First-principles data

Crystal  Space group  System  Theory  Remark  Result  measured
tetragonal LaScAl2O6  P4/mmm  -  PBE  -  effective mass of electrons 0.81 m₀  -
tetragonal PbTiO3  P4mm  +2.4% biaxial strain in the (100) plane  PBEsol  -  calculated Eg^dir 2.343 eV  -
wurtzite ZnS  P63mc  -  GW (G0W0 from PBE)  -  calculated band gap Eg 3.47 eV  band gap 3.91 eV (2H, 2 K, gap at Gamma)
In7GaN8  P3m1  -  HSE06  -  calculated band gap Eg 0.85 eV  -
trigonal MgZn5O6  P3m1  +1% equibiaxial strain in (0001)  rigid-ion Morse (force field)  -  total energy per atom referenced to zero strain 1.217 meV atom⁻¹; average in-plane stress (tensile positive) 1.617 GPa  -
MoTe2  -  sheet, -0.75% uniaxial strain in its plane, at right angles to a shortest lattice vector  PET-OMAD-S (machine-learned potential)  -  total energy per atom referenced to zero strain 0.566 meV atom⁻¹; uniaxial stress (tension positive) -0.676 N/m  -
InAl5Sb6  P31m  -2.4% biaxial strain in the (10-10) plane  MACE-MPA-0+D3(BJ) (machine-learned potential)  -  total energy per atom referenced to zero strain 9.837 meV atom⁻¹; average in-plane stress (tensile positive) -2.193 GPa  -
Cd4Fe2Se3Te3  Pm  -  PBE  -  net spin moment 0.66 μB/atom  -
orthorhombic AgMnO2  Cmcm  +1% equibiaxial strain in (001)  PBEsol  -  mean atomic volume 12.4 A^3/atom  -
orthorhombic Pt3NiSi4  Cmc21  -  LDA  -  density of electronic states g(E) within roughly 0.4 eV on either side of the Fermi level 0.259 states/eV per atom  -
Pt2GaSb  Pmn21  +2.4% biaxial strain in the (001) plane  PET-OMAD-S (machine-learned potential)  -  mean atomic volume 18.0 A^3/atom  -
Nb4W2C3  C2/m  -  LAK  -  density of electronic states g(E) within roughly 0.2 eV on either side of the Fermi level 0.400 states/eV per atom  -
monoclinic Hf3Zr2TiN6  C2/m  -  PBEsol+SOC  -  density of electronic states g(E) within roughly 0.4 eV on either side of the Fermi level 0.336 states/eV per atom  -
4H-SiC  -  P63mc starting geometry  PET-MAD-S 1.6 (machine-learned potential)  -  energy difference ΔE with respect to the P3m1 phase 1.84 meV atom⁻¹  -
cubic Cu2S  -  -  SevenNet-l3i5 (machine-learned potential)  -  mean atomic volume 14.3 A^3/atom  Cu2S (P43212): volume 15.02 Å³/atom (diffraction)
trigonal ordered Ga0.5Al0.5Sb  P3m1  -  PBE  -  unit-cell edge length a 4.390 angstrom; unit-cell edge length c 7.224 angstrom; mass per unit volume 4.687 g/cc; mean nearest-neighbour distance 2.692 angstrom  -
hexagonal Ru2Ni  P63/mmc  -  PBEsol  -  calculated band gap Eg 0.00 eV  -
orthorhombic MnFe2Ni9  Cmmm  -1% equibiaxial strain in (001)  PBEsol  -  unit-cell edge length a 4.895 angstrom; lattice parameter b 14.68 angstrom; unit-cell edge length c 3.536 angstrom; mass per unit volume 9.078 g/cc; mean nearest-neighbour distance 2.433 angstrom; minimum distance from Ni to its nearest neighbors 2.427 angstrom  -
alpha-Ti  P63/mmc  -  EAM (force field)  without LO-TO splitting  highest optical phonon frequency at Γ 288 cm-1  -
SnBiSbTe4  -  sheet, both in-plane lattice constants changed by +1.5%  HSE06@PBE  -  calculated Eg^dir 1.058 eV  -
monoclinic AgH4YO4  P2/m  -  PBE+D3(BJ)  -  effective mass of electrons 0.43 m₀  -
orthorhombic SrCaSbI  Pmmm  -  PBEsol  -  formation energy per atom -1.30 eV per atom  -
tetragonal W6RuPt  P4/mmm  -  BLYP  -  density of electronic states g(E) within roughly 0.2 eV on either side of the Fermi level 1.010 states/eV per atom  -
delta-ZrH2  Fm-3m  -  PBEsol  doubtful: the cell is unstable against strain in DFT  C11 94.75 GPa; C12 167.0 GPa; C44 -33.34 GPa  -
rhombohedral InAlS3  R-3c  -  MACE-MPA-0 (machine-learned potential)  -  C44 24.02 GPa; Hill-averaged Poisson ratio 0.356; polycrystalline longitudinal sound velocity 5.184 km/s; aggregate shear-wave velocity VS 2.453 km/s; elastic-constant Debye temperature TD 304.3 K  -
rhombohedral Li8VO6  R-3  -2% equibiaxial strain in (0001)  SevenNet-0 (machine-learned potential)  -  mean atomic volume 8.3 A^3/atom  -
WSSe  -  sheet, both in-plane lattice constants changed by +1.2%  Stillinger-Weber (force field)  without LO-TO splitting  highest optical phonon frequency at Γ 483 cm-1  -
monoclinic ordered CaBr1.5Cl0.5  Pm  +1.2% [001] uniaxial strain  PBEsol  -  mean atomic volume 30.8 A^3/atom  -
hexagonal WReSe4  P-6m2  at 3 GPa  r2SCAN+rVV10  -  net spin moment 0.12 μB/atom  -
orthorhombic ordered Mg0.5Zn0.5O  Cmmm  +0.8% equibiaxial strain in (001)  PBE+D3  -  min. optical phonon freq. at Γ (imag. as negative) 66.06 cm-1  -
monoclinic ZrSi5N8  Pm  -  PBE  -  mean atomic volume 11.7 A^3/atom  -
tetragonal In3P2As  I-4m2  -  PET-OMat-S (machine-learned potential)  -  mean atomic volume 27.5 A^3/atom  -